Task: estimate the DFT (r2SCAN) result for Al3La4I6 (P-31m).
Answer: largest local moment 0.09 μ_B, saturation magnetisation μ_0M_s 0.02 T, modulus of the electron spin polarization P(E_F) 27 % and energy gain of the FM state over the most stable alternative spin configuration 5 meV per magnetic atom

Task: estimate the r2SCAN+rVV10 result for Na2CaO4 (Immm).
Answer: bulk elastic modulus 54 GPa

Q: What does DFT (r2SCAN) give for Sc3SeS3 (Cm)?
A: The root-mean-square Fermi speed ⟨v_F²⟩^(1/2) is 5.03 10⁵ m/s, the plasma energy along the a direction is 2.59 eV, the ω_p,b is 3.67 eV and the plasma frequency for light polarized along c is 2.86 eV.

Q: What does Eliashberg theory (on r2SCAN's linear response, with PBEsol's spin-orbit correction) give for L12 AgAu3 (Pm-3m) (spin-orbit: if heavy)?
A: The superconducting critical temperature T_c (isotropic Migdal–Eliashberg, r2SCAN, with any spin–orbit coupling correction) is 0.0 K, the anisotropic Eliashberg T_c (r2SCAN, with any spin-orbit correction) is 0.0 K, the EPC constant λ (r2SCAN, SOC-corrected where applicable) is 0.22, the α²F-weighted log-average phonon energy from r2SCAN, including any correction for SOC is 8.6 meV, the electronic heat capacity coefficient calculated with r2SCAN, after any correction for spin-orbit interaction is 3.20 mJ/(mol K²) and the λ_ep⟨(ħω)²⟩ is 23 meV².

Q: What does r2SCAN+rVV10 give for MgLi2Se2 (P42/nmc)?
A: The volumetric mass density is 3.10 g/cc, the energy relative to the most stable decomposition products is 58 meV/atom and the cohesive energy E_c is 3.48 eV atom⁻¹.

Task: estimate the r2SCAN+rVV10 result for γ-Si3N4 (Fd-3m).
Answer: bulk elastic modulus 325 GPa
As measured, Si3N4 (Fd-3m) has a bulk modulus of 308 GPa (γ).

Task: estimate the r2SCAN+rVV10 result for AlSeBr (P3m1).
Answer: bulk elastic modulus 26 GPa

Task: estimate the DFT (r2SCAN) result for a (11-24)-oriented surface of BeScB (P63/mmc) (remark: perhaps lowered by a distortion).
Answer: surface energy σ 2.04 J/m^2

Task: estimate the G0W0 with spin-orbit coupling result for GaSiSe3 (R-3).
Answer: theoretical E_gap 1.58 eV

Task: estimate the DFT (r2SCAN) result for CuNiCaP2 (I-4m2).
Answer: electron-phonon resistivity at 300 K 13.6 μΩ-cm

Task: estimate the r2SCAN, with independent particles result for NiWB (Pnma) (gap: HSE06).
Answer: absorber thickness for OD = 3 at λ = 193 nm 41 nm, real part of the film's complex refractive index at 193 nm 2.09 and imaginary part of the film's refractive index at 193 nm 2.53

Task: estimate the r2SCAN+DMFT at 600 K with no U on the anions and a fixed double counting result for Fe3Mn3Ge2Te2 (C2/m) (double counting: fixed, bands: r2scan, kelvin: 600, wavelength: 5000).
Answer: energy gap of the paramagnetic phase in the DMFT optical-response calculation 0.0 eV, DMFT-calculated reflectivity R at λ = 5000 nm 77 %, DMFT absorption coefficient at 5000 nm 19.2 per μm, ratio of DMFT to DFT optical spectral weight up to 0.5 eV 61 %, flat-surface solar absorptivity calculated by DMFT 50 % and daylight transmittance of a 10 nm film of the metal from dynamical mean-field theory 35 %

Task: estimate the DFT (r2SCAN) result for Ag4Pd4YLu (Amm2).
Answer: E_form -0.58 eV atom⁻¹

Task: estimate the DFT (r2SCAN) result for Ta3Ti2Ge3 (P63/mcm).
Answer: intermediate principal plasma energy normalized to the largest 0.47, fraction of incident solar radiation absorbed by a flat surface 47 %, T_vis (daylight, 10 nm thick film) 19 %, −Re(ε)/Im(ε) at a wavelength of 532 nm 0.00, reflectivity R(λ = 532 nm) 55 % and reflectance contrast between polarisations at 532 nm 8 points

Task: estimate the DFT-PBEsol result for ZnNb2Zr2 (I4/mmm).
Answer: cell volume per atom 18.6 Å^3/atom

Q: What does Boltzmann equation in PET-MAD, on a structure that the potential relaxed and DFT didn't give for Ca3N2 (C2/m) (temperature: 300)?
A: The relative coherence contribution to the lattice thermal conductivity at 300 K (BTE, machine-learned potential) is 23.61 %, the fraction of the scattering of heat-carrying phonons arising from four-phonon (4ph) processes at 300 K in a Boltzmann transport calculation with a machine learning interatomic potential (MLIP) is 12.7 %, the phonon mean free path at which the normalized cumulative κ_L reaches 0.5 (BTE with an MLFF, T = 300 K) is 7.4 nm, the κ_L along a at 300 K (MLIP, BTE) is 3.09 W/(m K), the lattice thermal conductivity κ_b at 300 K from BTE calculations with an ML potential is 3.64 W/(m K) and the κ_L along c at 300 K (MLIP-BTE) is 2.50 W/(m K).

Task: estimate the DFT (r2SCAN) result for Al3Mg2Si5 (Pm).
Answer: volumetric mass density 2.38 g/cc, energy relative to the most stable decomposition products 129 meV/atom, cohesive energy E_c 3.69 eV atom⁻¹ and total density of states (TDOS) at E_F 0.18 per eV per atom

Q: What does rev-vdW-DF2 give for BiTe2 (P-3m1)?
A: The volumetric mass density is 7.63 g/cc, the energy relative to the most stable decomposition products is 91 meV/atom and the total density of states (TDOS) at E_F is 0.72 per eV per atom.

Task: estimate the DFT (r2SCAN) result for Ni2La2I (P-6m2).
Answer: cell volume per atom 26.1 Å^3/atom

Q: What does DFT (r2SCAN) give for ordered Na1.5Li0.5BeF4 (P21/c)?
A: The electronic dielectric constant is 1.82, the min. optical phonon freq. is 61 cm⁻¹, the maximum zone-center phonon frequency with LO-TO splitting is 955 cm⁻¹ and the inverse effective dielectric constant (1/ε_∞ − 1/ε_0) is 0.381.

Task: estimate the r2SCAN+rVV10 result for Te7S2 (C2).
Answer: lattice thermal conductivity along the a axis at 300 K from the Boltzmann transport equation with r2SCAN 0.87 W/(m K), lattice thermal conductivity along the b axis at 300 K (BTE, r2SCAN) 1.05 W/(m K), lattice contribution to the c-axis thermal conductivity at 300 K from Boltzmann transport theory at the r2SCAN level 1.60 W/(m K), mean free path above which phonons carry half of the heat at 300 K (Boltzmann transport, r²SCAN) 20.1 nm, Tr(κ_L)/3 of the isotopically pure material at 300 K (BTE, r2SCAN functional) 1.18 W/(m K) and four-phonon scattering fraction for heat-carrying modes at 300 K from the Boltzmann transport equation with r2SCAN 7.9 %

Q: What does Meep, on r2SCAN give for BaOs4B4 (P42/n)?
A: The contrast for dense lines and spaces on the mask is 95.8 % and the two-pitch best-focus delta of the mask is 6.4 nm.

Q: What does BSE on r2SCAN give for SF7B (Pnma) (element: S)?
A: The Bethe-Salpeter exciton binding energy E_b of the first S 1s absorption peak is 7.8 eV and the S K-edge XLD is 2.02 Mb.

Q: What does DFT (r2SCAN) give for MgSc2O (R-3m)?
A: The volumetric mass density is 3.13 g/cc, the energy relative to the most stable decomposition products is 60 meV/atom, the cohesive energy E_c is 4.73 eV atom⁻¹ and the total density of states (TDOS) at E_F is 0.63 per eV per atom.

Q: What does DFT (r2SCAN) give for VAlO4 (C2/m)?
A: The r2SCAN-calculated ε_inf is 4.71.

Task: estimate the r2SCAN+rVV10 result for a (001)-oriented surface of CuNdCsTe3 (P21/m).
Answer: E_vac − E_F 2.73 eV

Q: What does r2SCAN+U, quasi-harmonic to first order give for BaMn2O3 (Immm)?
A: The orientation-averaged CLTE at 300 K calculated with r²SCAN+U is 12.2 ppm/K, the mean linear thermal expansion coefficient from 300 to 1000 K calculated with r2SCAN+U is 13.4 ppm/K, the thermodynamic Grüneisen parameter at 300 K from r2SCAN with a Hubbard U correction is 1.57 and the thermal pressure coefficient (∂P/∂T)_V at 300 K (r2SCAN+U) is 3.97 MPa/K.

Q: What does DFT (r2SCAN) give for the (3-1-21) surface of In7B6Se6 (R-3) (remark: perhaps lowered by a distortion)?
A: The surface energy σ is 0.11 J/m^2.

Q: What does DFT (r2SCAN) give for a (01-11)-oriented surface of Mo2Ta (P-3m1)?
A: The surface energy σ is 2.95 J/m^2.

Q: What does DFT (r2SCAN) give for TbB3O6 (C2)?
A: The E_form is -2.93 eV atom⁻¹.

Task: estimate the hybrid DFT (HSE06) result for LiHfPtGa (F-43m).
Answer: cell volume per atom 15.4 Å^3/atom

Task: estimate the DFT (r2SCAN) result for zircon-type YAsO4 (I41/amd).
Answer: cell volume per atom 13.1 Å^3/atom
In the lab, it shows a volume of 12.40 Å³/atom (diffraction).